Calculated properties

| Compound | Symmetry | System | Functional | Remark | Result | observed |
|---|---|---|---|---|---|---|
| CsGaAsH | P3m1 | - | WC | - | volume per atom 24.1 Å³ per atom | - |
| Hg2Zn2STe3 | Pm | at 4 GPa | Stillinger-Weber (force field) | - | volume per atom 26.6 Å³ per atom | - |
| SnPb₃O₆ | R3 | - | DFT (r2SCAN) | - | average ε_∞ 5.218; zero-frequency electronic refractive index (directional average) 2.284 | - |
| Sr₂Ir₂AlSi | P4mm | - | DFT (r2SCAN) | - | density of states N(E) averaged over approximately E_F ± 0.4 eV 0.458 states/eV per atom; frequency of the highest optical mode at Γ in the computed cell 379.1 cm-1 | - |
| LiNbOsSn | F-43m | - | SCAN | - | electron effective mass 0.38 m_0 | - |
| AlB2-type yttrium disilicide | - | +0.8% strain applied along the [0001] axis | DFT (PBEsol) | - | volume per atom 18.7 Å³ per atom | unstrained YSi2 (P6/mmm): volume 17.71 Å³/atom (diffraction) |
| ZrNH | F4̄3m | - | hybrid DFT (HSE06) | - | lowest zone-center optical phonon frequency (negative if imaginary) 360.6 cm-1 | - |
| K3ZnF6 | P-1 | +3% biaxial strain in the (001) plane | DFT-LDA | doubtful: a missing or small moment may come from starting with too little spin, or none | density of states N(E) averaged over approximately E_F ± 0.2 eV 0.991 states/eV per atom | - |
| HfPtAgCu | I4̄m2 | - | DFT-LDA | - | density of states N(E) averaged over approximately E_F ± 0.2 eV 0.488 states/eV per atom; mean Fermi speed 2.998 10⁵ m/s | - |
| ordered InBr₀.₅Cl₀.₅ | Pm | - | rev-vdW-DF2 | - | ΔE_mix vs. Cmcm InCl and Cmcm InBr 6.813 meV/atom; frequency of the highest optical mode at Γ in the computed cell 121.8 cm-1 | - |
| thallium antimony telluride | R3m | - | r²SCAN+rVV10 | - | volume per atom 33.9 Å³ per atom | TlSbTe2 (R-3m): volume 32.93 Å³/atom (diffraction) |
| RbAgC2 | P4/mmm | - | DFT (r2SCAN) | without LO-TO splitting | top zone-centre optical mode 2012 cm-1 | highest zone-centre phonon 1961 cm⁻¹ (powder, Raman) |
| BaAg₂Cl₈ | I422 | - | DFT (r2SCAN) | without LO-TO splitting | top zone-centre optical mode 339 cm-1 | - |
| RuFeO₃ | Amm2 | - | optB88-vdW | not the ground state; doubtful: it includes the strain energy of another functional's geometry | enthalpy of formation -0.94 eV/atom | - |
| Y2Ir2In | Immm | - | HISS | - | volume per atom 21.2 Å³ per atom | - |
| ScZnIn₂ | P4/mmm | - | r²SCAN+rVV10 | doubtful: it includes the strain energy of another functional's geometry | enthalpy of formation -0.40 eV/atom | - |
| Mg₂Pd₃Sn | P3̄m1 | - | PET-OMat-S (machine-learned potential) | - | volume per atom 16.9 Å³ per atom | - |
| Ag₃NbS₂Te₂ | C2 | - | PET-OMat-S (machine-learned potential) | - | volume per atom 28.0 Å³ per atom | - |
| C49 zirconium disilicide | - | +3% strain applied along the [100] axis | DFT (r2SCAN) | without LO-TO splitting | top zone-centre optical mode 442 cm-1 | - |
| Li₂InBiCl₆ | R3̄ | - | DFT (PBEsol) | - | shear sound speed (polycrystalline) 1.587 km/s; θ_D^el 173.8 K | - |
| ordered Mg₀.₁₂₅Cd₀.₈₇₅S | P3m1 | - | DFT-LDA | - | reciprocal of the direction-averaged inverse hole effective mass 0.378 m_0 | - |
| InAl2PAs2 | Imm2 | - | DFT (PBEsol) | - | volume per atom 23.6 Å³ per atom | - |
| ordered In₀.₈Al₀.₂P | Imm2 | - | DFT (r2SCAN) | - | lowest zone-center optical phonon frequency (negative if imaginary) 58.36 cm-1; κ_l,avg (300 K) 28.10 W m⁻¹ K⁻¹; orientation-averaged phonon thermal conductivity at 300 K for isotopically pure material 28.20 W m⁻¹ K⁻¹ | - |
| Ir₂AuZn₃ | Cmmm | - | DFT (PBEsol) | - | enthalpy of formation -0.19 eV/atom | - |